Within PBEsol, NbO5Ta [Pm, no. 6] (+1.6% equibiaxial strain in (001)) (remark: doubtful) is found to have a harmonic mean of the directional hole effective masses of 2.202 m_e.

Pt2NiCu3 [Cm] was studied in SevenNet-0 (machine-learned potential), where its wavenumber of the lowest-lying optical phonon at the Brillouin zone centre (negative if imaginary) equals 53.85 cm^-1.

Si2VZr [R-3m, no. 166] (at the lattice parameters of ZrTaSi2) was studied in SCAN, where its density of states N(E) averaged over approximately E_F ± 0.2 eV equals 0.712 states/eV per atom and its ⟨v_F⟩ equals 3.058 10⁵ m/s.

Within r2SCAN, N2TaV [P-6m2, no. 187] is found to have a wavenumber of the lowest-lying optical phonon at the Brillouin zone centre (negative if imaginary) of 222.1 cm^-1.

Ag3Pt [Pm-3m, no. 221] (+1.5% equibiaxial strain in (001)) was studied in PBEsol, where its cell volume per atom equals 16.2 A^3/atom.

Within PBEsol, Bi4IO4P [C2/m, no. 12] (-0.75% equibiaxial strain in (001)) is found to have an energy relative to the unstrained structure of 1.098 meV per atom and an average in-plane stress (tensile positive) of -1.058 GPa.

Within GFN1-xTB (tight binding), MoSe8W3 [P-6m2, no. 187] (under 8 GPa) is found to have a harmonic mean of the directional hole effective masses of 0.369 m_e.

Within B3LYP, N2SnZn [P3m1, no. 156] (remark: doubtful: the k-mesh, or the interpolation on it, may be too coarse) is found to have a theoretical electronic band gap of 0.34 eV.

TaNbO4 [P21/c] was studied in PBE, where its formation energy per atom equals -2.37 eV/atom.

Cs3ZnBr5 [I4/mcm] (-1.5% biaxial strain in the (001) plane) was studied in r2SCAN, where its conduction-band effective mass equals 0.41 m_e.

wurtzite InSb (-0.8% equibiaxial strain in (0001)) was studied in PBEsol0, where its theoretical electronic band gap equals 0.62 eV. In the lab, unstrained InSb (zincblende, F-43m) shows a band gap of 0.17 eV (300 K).

In4SeS3 [P-3m1] (+2% biaxial strain in the (0001) plane) was studied in GLLB-SC, where its harmonic mean of the directional hole effective masses equals 0.283 m_e.

Within PET-MAD-S 1.6 (machine-learned potential), Cl12Cs3In2Li2Rb [R3m, no. 160] is found to have a cell volume per atom of 27.9 A^3/atom.

Within RPBE, an atomically thin sheet of HfSeTe (strained +0.75% along both in-plane axes) is found to have a valence band maximum below the vacuum level of 4.80 eV.

AlRu3Si2W3 [P-62m, no. 189] (under 2 GPa) was studied in LAK, where its electronic density of states at the Fermi level N(E_F) equals 0.658 states/eV per atom.

Within PBE, Ti8CN3 [C222] (at 8 GPa) is found to have a density of states N(E) averaged over approximately E_F ± 0.4 eV of 0.498 states/eV per atom.

BrCl2CsPb perovskite [P4/mmm, no. 123] was studied in PBEsol, where its wavenumber of the lowest-lying optical phonon at the Brillouin zone centre (negative if imaginary) equals -40.07 cm^-1.

HfMoN2 [P3m1] (-1.6% biaxial strain in the (0001) plane) was studied in PBEsol, where its cell length a equals 2.891 Å, its lattice parameter c equals 17.31 Å, its ρ equals 12.02 g/cm3, its mean nearest-neighbour (NN) spacing equals 2.194 Å, its d_min(Mo–first shell) equals 2.171 Å and its longest Mo bond length in the first coordination shell equals 2.180 Å.

An atomically thin sheet of GeSe (strained -1% along both in-plane axes) was studied in PBE, where its mean nearest-neighbour (NN) spacing equals 2.545 Å, its vertical distance between the top and bottom atoms equals 2.637 Å, its d_min(Se–first shell) equals 2.545 Å and its longest Se bond length in the first coordination shell equals 2.657 Å.

Within PBEsol, Li2CdZnP2 [R3m] (-1% biaxial strain in the (0001) plane) is found to have a strain along the (0001) plane normal of 0.480 %.

PbSi2C3 [P3m1] (at 6 GPa) was studied in PBE, where its cell volume per atom equals 12.7 A^3/atom.

AsCdTe3 [C2/m, no. 12] (-3% equibiaxial strain in (001)) was studied in rev-vdW-DF2, where its density of states N(E) averaged over approximately E_F ± 0.2 eV equals 0.287 states/eV per atom.

monoclinic O2Zr [P21/c, no. 14] was studied in PBEsol (remark: doubtful), where its formation energy per atom equals -3.55 eV/atom. When O2Zr (P21/c) is measured, the formation enthalpy is -1101 kJ/mol, or -3.802 eV per atom (at 298.15 K).

An atomically thin sheet of SeSn (strained +1.5% along both in-plane axes) was studied in r2SCAN (remark: doubtful: it relaxed to a cell whose proportions differ from the given one's by over 8%), where its EA equals 3.21 eV.

HgS6Zn5 [Pm, no. 6] was studied in LDA, where its cell volume per atom equals 19.9 A^3/atom.

ScBa2NbO6 [P4/mmm] (+3% biaxial strain in the (001) plane) was studied in PBEsol, where its theoretical smallest valence-to-conduction band gap at the same k-point equals 0.660 eV.

Within r2SCAN, rutile-type O2Si is found to have a wavenumber of the lowest-lying optical phonon at the Brillouin zone centre (negative if imaginary) of 232.4 cm^-1, a mean electronic dielectric constant ε_∞ of 3.258, a direction-averaged n(0) of 1.805 and a n_e − n_o of 0.047. Experimentally, it has a refractive index of 1.8 (stishovite) and a size of the birefringence of 0.027 (stishovite, at 589 nm). Experimentally, O2Si (amorphous) has an electronic permittivity of 2.13 (293 K, square of refractive index).

dyscrasite (Ag3Sb) [Pmm2, no. 25] was studied in r2SCAN, where its cell length a equals 3.242 Å, its lattice constant b equals 4.709 Å, its lattice parameter c equals 5.162 Å, its ρ equals 9.385 g/cm3, its mean nearest-neighbour (NN) spacing equals 2.919 Å and its d_min(Ag–first shell) equals 2.896 Å. When it is measured, a = 2.979, b = 4.813, c = 5.215 Å (diffraction, on the paper's own axes) and the density is 9.74 g/cm³ (dyscrasite).

Within GW (G0W0 from PBE), GeSi3O8 [P2/m] is found to have a theoretical smallest valence-to-conduction band gap at the same k-point of 6.552 eV.

Within PBE, AlGaN2 [R3m, no. 160] (+2% equibiaxial strain in (0001)) (remark: without LO-TO splitting) is found to have a highest Γ-point phonon frequency of 679 cm^-1.

MoO12W3 [I4mm, no. 107] (under 4 GPa) was studied in GLLB-SC, where its theoretical smallest valence-to-conduction band gap at the same k-point equals 1.847 eV.

Within PBE+U, KNaFe2F7 [Imm2] is found to have a cell length a of 7.425 Å, a lattice constant b of 11.00 Å and a lattice parameter c of 7.725 Å.